Simulation summary

KNaCdTe2 in #156 was studied in HSEsol, where its calculated minimum vertical gap between the valence and conduction bands equals 1.38 eV, its theoretical density equals 4.27 g cm⁻³ and its signed distance to the hull of all other phases (positive above) equals 22 meV atom⁻¹. Within r²SCAN, CsLiO in I4/mmm is found to have a calculated minimum vertical gap between the valence and conduction bands of 1.86 eV. Within HSEsol, RbLiHgCl4 in #82 is found to have a calculated minimum vertical gap between the valence and conduction bands of 4.12 eV and a theoretical density of 3.48 g cm⁻³. Within HSE, Cs2KBi in #216 is found to have a calculated minimum vertical gap between the valence and conduction bands of 1.03 eV. Within HSE, Sm30O44(O2) in C2/m (remark: 4f levels left out) is found to have a calculated minimum vertical gap between the valence and conduction bands of 5.01 eV. Within r2SCAN+U, MnAlF5 in #63 is found to have a calculated minimum vertical gap between the valence and conduction bands of 4.86 eV. Within r2SCAN0, LuAlF6 in R-3 is found to have a calculated minimum vertical gap between the valence and conduction bands of 10.98 eV, a theoretical density of 4.56 g cm⁻³ and a signed distance to the hull of all other phases (positive above) of 28 meV atom⁻¹. Experiment gives MoF3 (R-3c) a density of 4.64 g/cm³ (hexagonal, 298 K). Within HSE, MoF3 in #167 is found to have a calculated minimum vertical gap between the valence and conduction bands of 4.09 eV and a theoretical density of 4.04 g cm⁻³. LaBi2O4Br in P4/mmm was studied in r2SCAN+rVV10, where its calculated minimum vertical gap between the valence and conduction bands equals 2.12 eV. Within r2SCAN+rVV10, MgSiO2(OH)2 in P21/c is found to have a calculated minimum vertical gap between the valence and conduction bands of 6.18 eV. Na2PdH3 in Immm was studied in r2SCANh, where its calculated minimum vertical gap between the valence and conduction bands equals 1.16 eV and its theoretical density equals 2.98 g cm⁻³. TlPtO3 in #12 was studied in HSE, where its calculated minimum vertical gap between the valence and conduction bands equals 2.79 eV. Within HSEsol, RaTe in #221 is found to have a calculated minimum vertical gap between the valence and conduction bands of 1.71 eV, a calculated electronic band gap Eg with SOC included of 1.53 eV, a theoretical density of 7.55 g cm⁻³ and a signed distance to the hull of all other phases (positive above) of 108 meV atom⁻¹. Within HSE, CuCo2O3 in #156 is found to have a calculated minimum vertical gap between the valence and conduction bands of 2.52 eV and a theoretical density of 6.06 g cm⁻³. Ga2Cr3O8 in P1 was studied in r2SCAN+U, where its calculated minimum vertical gap between the valence and conduction bands equals 0.60 eV. As measured, NaNbO3 (Pbcm) has a smallest direct gap of 4.45 eV (295 K, spectroscopic ellipsometry). NaNbO3 in Fd-3m was studied in HSE, where its calculated minimum vertical gap between the valence and conduction bands equals 4.53 eV.